PET-MAD-S 1.6 (machine-learned potential) gives the (11-20) surface of CuPt-ordered GaAlAs2 in R3m (6.0 Å film) a surface energy per unit area of 0.82 J/m2.

DFT (LDA) gives a sheet of Ga6SeS5 (remark: doubtful) an ionization potential (IP) of 5.88 eV.

DFT-HSE06 gives ordered AlTa₀.₅Nb₀.₅O₄ in Cm, monoclinic a calculated band gap Eg of 4.64 eV.

DFT-PBEsol gives the neutral V_Co defect in P2-type NaCoO₂ (supercell size: 32 atoms) a mean outward displacement of first-shell atoms from the defect site of 0.143 Å and a maximum atomic displacement in the host lattice of 0.157 Å.

HSEsol gives a two-dimensional (2D) nanosheet of O1-NiO₂ in P3̄m1, trigonal (layer count 4) a calculated band gap Eg of 2.33 eV.

DFT-r2SCAN gives the (10-10) surface of hcp Ru in P63/mmc (18.6 Å film) a density of states N(E) averaged over approximately EF ± 0.2 eV of 1.003 states/eV per atom.

DFT (LDA) predicts that the (010) Fe₂CoNi surface in Cm, monoclinic (6.3 Å thin film) has a magnetic moment per atom of 1.98 μB/atom.

DFT (LDA) gives the (100) LuNi₂B₂C surface in I4/mmm, tetragonal (3.4 Å thin film) a ⟨dNN⟩ of 1.779 Å, a slab thickness between the outermost nuclei of 2.027 Å and a separation of the closest pair of atoms of 1.468 Å.

DFT-PBE predicts that the (001) ε-FeSi surface in P2₁3, cubic (4.4 Å thin film) (remark: doubtful) has an ionization potential (IP) of 4.72 eV.

DFT-PBEsol gives Zr4AlPb in P-6m2 an a-axis length of 4.985 Å and a unit cell dimension c of 5.889 Å.

DFT-PBEsol gives GaAl₂As₃ in P3m1, trigonal an a-axis length of 4.010 Å, a unit cell dimension c of 9.816 Å, a theoretical density of 4.232 g/cm3, a ⟨dNN⟩ of 2.454 Å and a separation of the closest pair of atoms of 2.452 Å.

DFT-PBE predicts that the F_O defect (site 6 of 6) in ordered In₀.₅Ga₁.₅O₃ in Cm, monoclinic (sublattice concentration 1/18) has a substitution energy E_sub of 0.08 eV.

HSE06@PBE gives Na5Cl3I2 in C2/m a calculated band gap Eg of 4.37 eV.

DFT-PBE predicts that a two-dimensional (2D) nanosheet of PtS₂ in P3̄m1, trigonal (layer count 2) has an ionization potential (IP) of 5.51 eV.

DFT (LDA) gives δ1-MoN a density of states N(E) averaged over approximately EF ± 0.2 eV of 0.532 states/eV per atom and a mean Fermi speed of 6.367 10⁵ m/s.

PBE0 predicts that the Ge_Sc defect in ScAl₃O₆ in R3, rhombohedral (sublattice concentration 1/4) has a calculated widest band gap in the vicinity of the Fermi level of 3.516 eV, a calculated electronic gap between occupied and empty levels of 2.147 eV, a M_tot per cell of 1 μB and a highest spin moment of any atom of 0.353 μB.

DFT-PBEsol predicts that a neutral Al vacancy (next to 8 Al and 4 Ti) in Ti2TaAl5 in P4/mmm (32-atom cell) has a mean outward displacement of first-shell atoms from the defect site of -0.017 Å and a maximum atomic displacement in the host lattice of 0.046 Å.

DFT-PBEsol gives Ti₃SiC₄ in P4̄3m, cubic a theoretical density of 3.722 g/cm3, a ⟨dNN⟩ of 1.956 Å, an a-axis length of 4.611 Å, an average distance d_avg from Si to the 4 nearest atoms of 1.915 Å and an average distance d_avg from Ti to the 4 nearest atoms of 2.025 Å.

DFT-PBEsol gives Fe₃Co₃O₈ in R3̄m, rhombohedral a density of states N(E) averaged over approximately EF ± 0.4 eV of 0.720 states/eV per atom, a degree of spin polarisation around EF of -84.25 % and a highest spin moment of any atom of 2.230 μB.

DFT-r2SCAN gives the (001) scheelite HfGeO₄ surface (10.5 Å thin film) a CBM depth below vacuum of 3.48 eV.

r²SCAN+rVV10 gives a sheet of rhombohedral graphite (C) in R-3m (2 layers) a vacuum work function of 4.33 eV. Measurements on C (graphene, P63/mmc) find a work function of 4.34 eV (monolayer, film).

MACE-MPA-0 (machine-learned potential) predicts that the (101) Ti₄NbRu₅ surface in P4/m, tetragonal (8.4 Å thin film) has a surface energy per unit area of 2.56 J/m2.

DFT-PBEsol gives the (11-20) surface of Mg5S4Se in R3m (6.0 Å film) a surface energy per unit area of 0.62 J/m2.

HSEsol predicts that a two-dimensional (2D) nanosheet of ordered WS₁.₅Se₀.₅ in Pmc2₁, orthorhombic (layer count 2) has a calculated band gap Eg of 1.77 eV.